PET-OMat-S (machine-learned potential) gives N$_{2}$NbZr [P4/mmm] ([110] axis strained uniaxially by -1%) a volume of 11.5 Å³ per atom.

PET-OMat-S (machine-learned potential) gives Co$_{4}$HfSi$_{4}$Zr [C2/m] a lowest optical phonon at the zone centre (negative if imaginary) of 96.31 cm⁻¹.

PBEsol gives hexagonal GaInO$_{3}$ [P6$_{3}$/mmc] (under uniaxial strain of +3% in the [0001] direction, other dimensions fixed) a lowest optical phonon at the zone centre (negative if imaginary) of 78.97 cm⁻¹, a mean electronic relative permittivity of 4.706 and a long-wavelength refractive index (mean over directions) of 2.169.

PBE gives CsPt2Se3 [R-3m] (+0.5% biaxial strain in the (0001) plane) an electron effective mass of 0.41 electron masses.

MACE-MPA-0 (machine-learned potential) gives Ge$_{3}$Sn [P3m1] a volume of 26.2 Å³ per atom.

r2SCAN gives Al$_{6}$AsSb$_{5}$ [Pm] ([100] axis strained uniaxially by +3%) a hole mass (harmonic mean over directions) of 0.202 m_e.

PBE predicts that hexagonal CW has a lattice constant a of 2.924 Å, a lattice constant c of 2.850 Å, a density of 15.41 g/cm³, a mean distance to the nearest neighbour of 2.209 Å, a shortest distance from W to its first shell of neighbours of 2.209 Å and a longest distance from W to its first shell of neighbours of 2.209 Å. Measurements on CW (P-6m2) find a = 2.906, c = 2.839 Å (δ-CW, hexagonal, 298 K) and a density of 15.7 g/cm³ (simple hexagonal).

r2SCAN predicts that N$_{4}$Nb$_{2}$TiZr [R3m] (under biaxial strain of +2% in the (0001) plane, other dimensions fixed) has a mean distance to the nearest neighbour of 2.217 Å, a shortest distance from Zr to its first shell of neighbours of 2.263 Å and a longest distance from Zr to its first shell of neighbours of 2.288 Å.

revTPSS gives AlBiO$_{3}$ [R3m] ((0001)-plane biaxial strain: -2.4%) a volume of 10.6 Å³ per atom.

PBEsol gives a sheet of PbS (on the lattice of PbSe) a mean distance to the nearest neighbour of 2.633 Å, a height between the outermost atoms of 2.697 Å and a mean distance from the S site to its 5 nearest neighbours of 2.973 Å.

PBE+D3(BJ) gives Bi$_{2}$SSb$_{2}$Te$_{5}$ [Pm] a hole mass (harmonic mean over directions) of 0.104 m_e.

r2SCAN gives a nanosheet of BiIn$_{3}$Se$_{3}$Te$_{3}$ a mean distance to the nearest neighbour of 2.779 Å, a height between the outermost atoms of 6.927 Å, a lattice constant a of 4.140 Å, a lattice constant b of 7.328 Å and a mean distance from the In site to its 6 nearest neighbours of 2.952 Å.

PBEsol gives Hf$_{2}$KLaO$_{6}$ [Amm2] a density of 7.686 g/cm³, a mean distance to the nearest neighbour of 2.176 Å, a lattice constant a of 8.221 Å, a lattice constant b of 5.746 Å, a lattice constant c of 5.772 Å and a mean distance from the Hf site to its 6 nearest neighbours of 2.056 Å.

HSE06 gives a nanosheet of GeO$_{4}$Sn (uniaxial strain ε$_{xx}$ = -0.8%, x ∥ shortest lattice vector) an ionization energy of 9.78 eV.

r2SCAN gives InN$_{4}$ScY$_{2}$ [Cm] ((001)-plane biaxial strain: +2%) a static dielectric constant of 73.6.

PBEsol gives CsLuO$_{6}$Ti$_{2}$ [Amm2] (under 1.5 GPa pressure) a calculated smallest direct gap of 2.919 eV.

PBE predicts that Na$_{2}$O$_{5}$Si$_{2}$ [P4/mmm] has a volume of 10.0 Å³ per atom. Measurements on Na2O5Si2 (P21/c) find a volume of 13.09 Å³/atom (diffraction).

PBEsol gives CrMo$_{4}$N$_{6}$Ta [P3m1] a density of states within about 0.4 eV of the Fermi level of 0.533 states/eV per atom and a largest spin moment on one atom of 0.000 μB.

r2SCAN predicts that NbSSe [P$\bar{3}$m1] has a density of states within about 0.2 eV of the Fermi level of 0.852 states/eV per atom.

PBEsol predicts that Ge$_{2}$Te$_{5}$V$_{2}$ [P$\bar{3}$m1] (P$\bar{3}$m1-type order, 0% pairs of dissimilar atoms) has a largest spin moment on one atom of 2.422 μB.

PBE gives Ga$_{2}$Ni$_{2}$Sn [P$\bar{4}$c2] a formation energy of -0.16 eV per atom.

PBE gives Li$_{2}$MgPb [Fm$\bar{3}$m] a volume of 19.9 Å³ per atom. Measurements on Li2MgPb (Fm-3m) find a volume of 19.49 Å³/atom (diffraction).

PBE predicts that Li16Nb2N8O [R-3] has an electron effective mass of 1.02 electron masses.

SevenNet-l3i5 (machine-learned potential) predicts that CsLaO$_{6}$Zr$_{2}$ [Amm2] ([010] axis strained uniaxially by -1%) has a volume of 15.1 Å³ per atom.